Calculated properties

Rb2SnCd2Te4 (C2/m)
functional: DFT-HSE06
calculated direct band gap: 1.756 eV

LaYRu4 (F-43m)
functional: DFT-r2SCAN
D(E) averaged from about 0.2 eV below to about 0.2 eV above E_F: 1.149 states/eV per atom
direction-averaged Drude plasma frequency: 3.714 eV
directionally averaged resistivity–mean free path product: 13.12 10⁻¹⁶ Ω m²

Li2ScGaTe4 (I-4)
functional: r2SCAN+D3(BJ)-ATM
remark: without LO-TO splitting
highest phonon wavenumber at q = 0 (without LO–TO splitting): 313 cm-1

ZrOsSi (P-62m)
functional: DFT-PBEsol
softest optical mode frequency at q = 0 (negative if unstable): 98.02 cm-1

CoNiGe2 (Pmc21)
functional: optB88-vdW
D(E) averaged from about 0.2 eV below to about 0.2 eV above E_F: 0.365 states/eV per atom

CaTiCu2Ge (I-4m2)
functional: DFT (LDA)
E_f: -0.27 eV/atom

Tl2SBr6 (Fm-3m)
functional: DFT-HSE06
highest Γ-point phonon frequency of the simulation cell: 299.9 cm-1

ScNi4Ag (F-43m)
functional: DFT-r2SCAN
Poisson's ratio ν_H in the Hill approximation: 0.289
polycrystalline P-wave velocity: 5.779 km s⁻¹
polycrystalline shear wave velocity: 3.147 km s⁻¹
Θ_D (elastic): 445.4 K

ordered Mg0.5Cd0.5SiP2 (I-4)
functional: DFT-r2SCAN
lattice parameter a: 5.697 Å
c-axis lattice parameter: 10.35 Å
density: 3.132 g/cm^3
average nearest-neighbor distance ⟨d_NN⟩: 2.327 Å

black elemental phosphorus, -2.25% strain along the [100] axis, no transverse cell relaxation
functional: rVV10
softest optical mode frequency at q = 0 (negative if unstable): 125.4 cm-1

S (elemental sulfur) (Cmme)
functional: DFT (LDA)
calculated band gap: 0.80 eV
observed: S (Fddd): band gap 2.65 eV (298 K)

fluorite ceric oxide, (001)-plane biaxial strain: +1%
functional: DFT-HSE06
calculated direct band gap: 3.560 eV
observed: unstrained CeO2 (fluorite, Fm-3m): smallest direct gap 3.37 eV (powder, diffuse reflectance)

LaCr2SiGeC (P4mm)
functional: rev-vdW-DF2
D(E) averaged from about 0.4 eV below to about 0.4 eV above E_F: 0.738 states/eV per atom
electron spin polarization in an energy window around E_F: 4.97 %
largest local magnetic moment (spin contribution): 1.127 μ_B

Ta2Ti2C3 (R3m)
functional: DFT-PBEsol
remark: doubtful: the cell is unstable against strain in DFT
elastic stiffness coefficient c11: 416.3 GPa
elastic stiffness coefficient c12: 145.9 GPa
elastic stiffness coefficient c13: 147.3 GPa
elastic stiffness coefficient c33: 394.9 GPa
elastic stiffness coefficient c44: -123.6 GPa

SrLaRh2N2 (P-4m2)
functional: r2SCAN+SOC
calculated band gap: 0.00 eV

RuCu3Al4 (Cmmm)
functional: vdW-DF3-opt1
D(E) averaged from about 0.2 eV below to about 0.2 eV above E_F: 0.332 states/eV per atom